First-principles data

monoclinic LiHSe (Cc, No. 9) by DFT-r2SCAN → unit cell dimension a 5.866 Å, unit-cell edge length b 5.860 Å, c 6.380 Å, density ρ 2.638 g/cm³, average distance from each atom to its closest neighbor 1.847 Å, Li–neighbour distance averaged over the 12 closest atoms 2.999 Å
tetragonal Hf2Ti2BiSb (I4mm, No. 107) by DFT-r2SCAN → unit cell dimension a 4.014 Å, c 15.46 Å, density ρ 10.45 g/cm³, average distance from each atom to its closest neighbor 2.867 Å, Bi–neighbour distance averaged over the 9 closest atoms 2.926 Å
Ge3Sn6C (R3m) by DFT-r2SCAN → unit cell dimension a 4.248 Å, c 52.79 Å, density ρ 5.690 g/cm³, average distance from each atom to its closest neighbor 2.506 Å, shortest bond length from C to its first coordination sphere 2.186 Å, longest center-to-vertex distance in the C coordination polyhedron 2.186 Å
orthorhombic SnSiGe2 (Pmm2, No. 25), at 1.5 GPa by DFT-r2SCAN → unit cell dimension a 4.085 Å, unit-cell edge length b 4.103 Å, c 5.820 Å, density ρ 4.971 g/cm³, average distance from each atom to its closest neighbor 2.473 Å, shortest bond length from Si to its first coordination sphere 2.432 Å
YScPdCu (F-43m) by DFT-r2SCAN → unit cell dimension a 6.766 Å, density ρ 6.516 g/cm³, average distance from each atom to its closest neighbor 2.930 Å
monoclinic Zr5Mo (C2/m, No. 12), (001) in-plane biaxial strain of -1.2% by DFT-r2SCAN → unit cell dimension a 10.97 Å, unit-cell edge length b 3.372 Å, c 7.433 Å, density ρ 7.089 g/cm³, average distance from each atom to its closest neighbor 2.875 Å, shortest bond length from Zr to its first coordination sphere 2.766 Å
hexagonal Li3P (P63/mmc, No. 194), at 12 GPa by DFT-r2SCAN → unit cell dimension a 3.969 Å, c 6.998 Å, density ρ 1.802 g/cm³, shortest bond length from P to its first coordination sphere 2.292 Å, longest center-to-vertex distance in the P coordination polyhedron 2.560 Å, volumetric strain -17.73 % [experiment: Li3P (Na3As type, P63/mmc) at ambient pressure: a = 4.273, c = 7.594 Å, density = 1.43 g/cm³ (298 K)]
tetragonal YGe2NbO8 (I-4m2, No. 119) by DFT-r2SCAN → unit cell dimension a 6.780 Å, c 6.218 Å, density ρ 5.288 g/cm³, average distance from each atom to its closest neighbor 1.816 Å
ZrVAg (P4/nmm) by DFT-r2SCAN → unit cell dimension a 3.088 Å, c 11.21 Å, density ρ 7.766 g/cm³, average distance from each atom to its closest neighbor 2.758 Å, shortest bond length from Zr to its first coordination sphere 2.872 Å, longest center-to-vertex distance in the Zr coordination polyhedron 3.137 Å
rhombohedral Ba2Au3 (R-3m, No. 166) by DFT-r2SCAN → unit cell dimension a 4.816 Å, c 23.95 Å, density ρ 8.963 g/cm³, average distance from each atom to its closest neighbor 3.142 Å
tetragonal MnGaGe (P4/nmm, No. 129) by DFT-r2SCAN → unit cell dimension a 4.013 Å, c 5.898 Å, density ρ 6.899 g/cm³, average distance from each atom to its closest neighbor 2.525 Å, shortest bond length from Ga to its first coordination sphere 2.486 Å, longest center-to-vertex distance in the Ga coordination polyhedron 2.839 Å [experiment: a = 3.966, c = 5.885 Å]
monoclinic ZrS3 (P21/m, No. 11), uniaxial strain ∥ [010]: -3% by r2SCAN+D3(BJ) → unit cell dimension a 5.163 Å, unit-cell edge length b 3.525 Å, c 9.073 Å, density ρ 3.799 g/cm³, average distance from each atom to its closest neighbor 2.328 Å, shortest bond length from Zr to its first coordination sphere 2.587 Å [experiment: ZrS3 (P21/m): a = 5.124, b = 3.624, c = 8.98 Å (diffraction, on the paper's own axes); unstrained ZrS3 (monoclinic, P21/m): density = 3.66 g/cm³ (298 K)]
zinc-blende CdSe (F-43m, No. 216), uniaxial strain ∥ [111]: -3% by DFT-r2SCAN → unit cell dimension a 6.117 Å, density ρ 5.561 g/cm³, average distance from each atom to its closest neighbor 2.641 Å, shortest bond length from Cd to its first coordination sphere 2.641 Å, longest center-to-vertex distance in the Cd coordination polyhedron 2.652 Å, mean lateral strain ε_lat 0.944 % [experiment: unstrained CdSe (zinc blende, F-43m): density = 5.66 g/cm³; unstrained CdSe (β (cubic), F-43m): a = 6.05 Å]
Li3BrI2 (Imm2) by DFT-r2SCAN → unit cell dimension a 4.413 Å, unit-cell edge length b 13.24 Å, c 6.185 Å, density ρ 3.257 g/cm³, average distance from each atom to its closest neighbor 2.619 Å, I–neighbour distance averaged over the 4 closest atoms 2.768 Å
hexagonal TiTaAlC (P63mc, No. 186) by DFT-r2SCAN → unit cell dimension a 3.057 Å, c 13.85 Å, density ρ 7.934 g/cm³, average distance from each atom to its closest neighbor 2.311 Å, d_min(Al–any atom) 2.858 Å
rhombohedral SnGeSi6 (R3m, No. 160) by DFT-r2SCAN → unit cell dimension a 7.935 Å, c 9.698 Å, density ρ 3.390 g/cm³, average distance from each atom to its closest neighbor 2.407 Å
TaMo5 (P-1) by DFT-r2SCAN → unit cell dimension a 4.490 Å, unit-cell edge length b 5.268 Å, c 5.262 Å, density ρ 11.45 g/cm³, average distance from each atom to its closest neighbor 2.732 Å, Ta–neighbour distance averaged over the 8 closest atoms 2.760 Å
orthorhombic CsNa2Bi (Pmmn, No. 59) by DFT-r2SCAN → unit cell dimension a 5.502 Å, unit-cell edge length b 7.721 Å, c 7.758 Å, density ρ 3.908 g/cm³, average distance from each atom to its closest neighbor 3.443 Å
tetragonal AgCuIn2Te4 (I-4, No. 82), at 4 GPa by DFT-HSE06 → unit cell dimension a 6.210 Å, c 12.43 Å, density ρ 6.315 g/cm³, average distance from each atom to its closest neighbor 2.617 Å, shortest bond length from Te to its first coordination sphere 2.542 Å, longest center-to-vertex distance in the Te coordination polyhedron 2.762 Å
CuAgAl2Se2Te2 (P1) by DFT-r2SCAN → unit cell dimension a 5.972 Å, unit-cell edge length b 5.985 Å, c 7.100 Å, density ρ 5.115 g/cm³, average distance from each atom to its closest neighbor 2.495 Å
orthorhombic TiGeSi2O8 (Immm, No. 71), (001) in-plane biaxial strain of -0.8% by DFT-r2SCAN → unit cell dimension a 5.538 Å, unit-cell edge length b 6.070 Å, c 6.207 Å, density ρ 4.849 g/cm³, average distance from each atom to its closest neighbor 1.799 Å, shortest bond length from Ge to its first coordination sphere 1.848 Å
C40 TaSi2 (P6422, No. 181) by DFT-PBEsol → unit cell dimension a 4.762 Å, c 6.551 Å, density ρ 9.180 g/cm³, average distance from each atom to its closest neighbor 2.565 Å [experiment: a = 4.784, c = 6.568 Å, density = 9140 kg/m³, or 9.14 g/cm³ (C40)]
Ca3SiO (Imma), -2.4% uniaxial strain along [010] by DFT-r2SCAN → unit cell dimension a 6.660 Å, unit-cell edge length b 9.162 Å, c 6.695 Å, density ρ 2.672 g/cm³, average distance from each atom to its closest neighbor 2.484 Å, shortest bond length from Ca to its first coordination sphere 2.305 Å [experiment: Ca3SiO (Imma): a = 6.67, b = 9.43, c = 6.67 Å (powder X-ray diffraction, on the paper's own axes)]
trigonal Sc2InN3 (P-3m1, No. 164), (0001) in-plane biaxial strain of -3.6% by DFT-r2SCAN → unit cell dimension a 3.123 Å, c 7.980 Å, density ρ 6.079 g/cm³, average distance from each atom to its closest neighbor 2.225 Å, shortest bond length from Sc to its first coordination sphere 2.209 Å, longest center-to-vertex distance in the Sc coordination polyhedron 2.234 Å
rhombohedral Ga3AlPAs3 (R3m, No. 160) by DFT-HSE06 → unit cell dimension a 3.980 Å, c 39.01 Å, density ρ 4.580 g/cm³, average distance from each atom to its closest neighbor 2.422 Å, shortest bond length from Ga to its first coordination sphere 2.369 Å, longest center-to-vertex distance in the Ga coordination polyhedron 2.462 Å
trigonal MgTlO6I (P312, No. 149), at 12 GPa by DFT-HSE06 → unit cell dimension a 5.068 Å, c 4.518 Å, density ρ 7.463 g/cm³, average distance from each atom to its closest neighbor 1.907 Å, shortest bond length from O to its first coordination sphere 1.851 Å, longest center-to-vertex distance in the O coordination polyhedron 1.995 Å
trigonal NbBrCl (P3m1, No. 156) by r2SCAN+D3(BJ) (remark: doubtful: the cells may be in different spin or electronic states, so their differences needn't come from the stated change) → unit cell dimension a 3.263 Å, c 6.844 Å
tetragonal Sn3Si7 (I-4m2, No. 119), (001) in-plane biaxial strain of -1% by DFT-r2SCAN → unit cell dimension a 4.020 Å, c 29.36 Å, density ρ 3.868 g/cm³, average distance from each atom to its closest neighbor 2.460 Å, shortest bond length from Si to its first coordination sphere 2.393 Å, longest center-to-vertex distance in the Si coordination polyhedron 2.553 Å
CdGaAsS (R3m), -1% biaxial strain in the (0001) plane by DFT-r2SCAN → unit cell dimension a 4.010 Å, c 20.34 Å, density ρ 5.084 g/cm³, average distance from each atom to its closest neighbor 2.411 Å, shortest bond length from As to its first coordination sphere 2.444 Å, longest center-to-vertex distance in the As coordination polyhedron 2.605 Å
trigonal Sn3ZrS7Te (P3m1, No. 156) by rVV10 → unit cell dimension a 3.769 Å, c 23.84 Å, density ρ 4.525 g/cm³, average distance from each atom to its closest neighbor 2.646 Å
tetragonal Ni8Sn (I4/mmm, No. 139), (001) in-plane biaxial strain of +1.5% by DFT-r2SCAN → unit cell dimension a 7.686 Å, c 3.527 Å, density ρ 9.376 g/cm³, average distance from each atom to its closest neighbor 2.448 Å, shortest bond length from Ni to its first coordination sphere 2.419 Å, longest center-to-vertex distance in the Ni coordination polyhedron 2.673 Å
monoclinic Nb6Pt3CuNi2 (C2/m, No. 12), at 10 GPa by DFT-r2SCAN → unit cell dimension a 9.638 Å, unit-cell edge length b 5.423 Å, c 6.733 Å, density ρ 12.50 g/cm³, average distance from each atom to its closest neighbor 2.703 Å, shortest bond length from Ni to its first coordination sphere 2.698 Å